According to PBEsol, PbSi4O9 in C2 (remark: doubtful) has an electron band mass of 1.42 m₀.
At the PBEsol level, RhNaTe2 in R-3m, No. 166 (remark: doubtful) shows an ε∞ (isotropic average) of 20.77 and a long-wavelength refractive index n∞ averaged over polarisation directions of 4.558.
According to PET-OMAD-S (machine-learned potential), CuBa2 in P-3m1, No. 164 has a V/N of 44.8 Å^3/atom.
According to HSE06, InCsSe2 in I-4m2, No. 119 (lattice parameters set to CsInTe2 values) has a lowest zone-center optical phonon frequency (negative if imaginary) of 20.86 cm⁻¹.
According to PBEsol, SiC in Imm2 (at 2 GPa) (remark: without LO-TO splitting) has a highest Γ-point phonon frequency of 931 cm⁻¹. Experiment gives SiC (3-layer polytype, F-43m) at ambient pressure a highest zone-centre phonon of 795 cm⁻¹ (Raman).
At the r²SCAN+D3(BJ) level, Hf2ZrSe4S2 in Cm shows an electron band mass of 0.57 m₀.
According to vdW-DF2, D022 InPd3 (pressurized to 5 GPa) has a V/N of 17.4 Å^3/atom.
At the PET-OMat-S (machine-learned potential) level, Co8Pd in I4/mmm, No. 139 shows a formation energy of 0.04 eV atom⁻¹.
At the r²SCAN level, RbSe in P-6m2, No. 187 shows a unit-cell parameter a of 5.490 Å, a cell parameter along the c axis of 6.011 Å, a crystal density of 3.480 g cm⁻³ and a ⟨dNN⟩ of 2.976 Å.
According to PBEsol, CdHg5S2Se4 in P1 (+0.5% biaxial strain in the (001) plane) has a V/N of 27.6 Å^3/atom.
According to r²SCAN, AlCoMn in P4/nmm, No. 129 has a magnetic moment of 0.63 μB per atom.
According to PBEsol, Mg3SrBaO5 in Imm2, No. 44 has a directional harmonic mean hole mass ⟨1/mh*⟩⁻¹ of 0.792 m₀ and a highest zone-center phonon frequency of the computed cell of 605.3 cm⁻¹.